At the PBEsol level, the (001) surface of TiO2 in Pnma (9.0 Å film) shows an ionization potential of 6.65 eV. In experiments on TiO2 (P42/mnm), the ionisation energy is 7.36 eV (single crystal, (001) face, photoelectron spectroscopy).
At the PBE0@PBE level, the (110) surface of zinc-blende CdTe in F-43m (9.4 Å film) shows an ionization potential of 6.15 eV. When it is measured, the ionisation energy is 5.8 eV ((110) face).
At the PBE+D3(BJ) level, a two-dimensional crystal of Y₂GeI₂ in R3̄m, #166 (2 ML) shows an ionization potential of 4.48 eV.
At the HSE06@PBE level, a two-dimensional crystal of 1T-tin diselenide in P3̄m1, #164 (5 ML) shows an ionization potential of 6.26 eV.
According to rSCAN, the α-bismuth oxide(010) surface (4.0-Å-thick slab) has an ionization potential of 5.57 eV.
According to PBE, the (110) surface of Pb2SSe in P4/mmm (12.0 Å film) has an ionization potential of 4.25 eV.
According to PBEsol, the CuPt-type In₀.₅Ga₀.₅P(112̄0) surface (8.1-Å-thick slab) has an ionization potential of 5.35 eV.
At the HSE06@PBE level, the indium oxide(010) surface in Pbcn, #60 (5.6-Å-thick slab) shows an ionization potential of 7.59 eV. Experimentally, In2O3 (Ia-3) has an ionisation energy of 8.15 eV.
According to HSE06, the In₂NAs(100) surface in Pmn2₁, #31 (7.8-Å-thick slab) has an ionization potential of 5.58 eV.
At the HSE06@PBE level, a sheet of Janus SnSSe in P3m1 (4 layers) (remark: doubtful) shows an ionization potential of 5.91 eV.
At the HSE06@PBE level, a two-dimensional crystal of ordered Hf₀.₅Zr₀.₅Se₂ in C2/m, #12 (1 monolayer) shows an ionization potential of 5.91 eV.
According to HSE06@PBE, the aluminum phosphate(100) surface in I4̄, #82 (5.1-Å-thick slab) has an ionization potential of 9.81 eV.
At the r2SCAN level, a two-dimensional crystal of monoclinic indium monoselenide (1 monolayer) shows an ionization potential of 5.66 eV.
According to PBE+D3, the ordered In₀.₅Ga₀.₅Sb(112̄0) surface in P3m1, #156 (8.9-Å-thick slab) has an ionization potential of 4.73 eV.
According to PBE, the ordered PbS₀.₂Se₀.₈(010) surface in Immm, #71 (6.2-Å-thick slab) has an ionization potential of 4.44 eV.
According to PBE+D3(BJ), a two-dimensional crystal of Sb₂Se₂Te in R3m, #160 (2 ML) (remark: doubtful) has an ionization potential of 4.56 eV.
According to rev-vdW-DF2, a two-dimensional crystal of orthorhombic germanium selenide (3 ML) has an ionization potential of 4.72 eV. Experimentally, GeSe (orthorhombic layered, Pnma) has an ionisation energy of 5.48 eV (XPS).
According to LDA, a two-dimensional crystal of 1T-platinum disulfide (1 monolayer) has an ionization potential of 6.56 eV.
According to HSE06, the (001) surface of Mg3Zn2O5 in Immm (15.1 Å film) has an ionization potential of 6.51 eV.
At the LDA level, the (11-20) surface of Al4P3As in R3m (7.8 Å film) shows an ionization potential of 5.76 eV.
According to LDA, a two-dimensional crystal of 2H-WSSe (3 ML) (remark: doubtful) has an ionization potential of 4.00 eV.
According to TPSS, the zinc selenide(110) surface (6.0-Å-thick slab) has an ionization potential of 5.70 eV. In experiments on it, the ionisation energy is 6.82 eV ((110) face).
According to HSE06@PBE, the Li₃Ga₂AlO₆(010) surface in C2/m, #12 (13.0-Å-thick slab) has an ionization potential of 7.07 eV.
At the optB86b-vdW level, a two-dimensional crystal of ordered In₀.₅Ga₀.₅Te in P6₃mc, #186 (1 monolayer) (remark: doubtful) shows an ionization potential of 5.43 eV.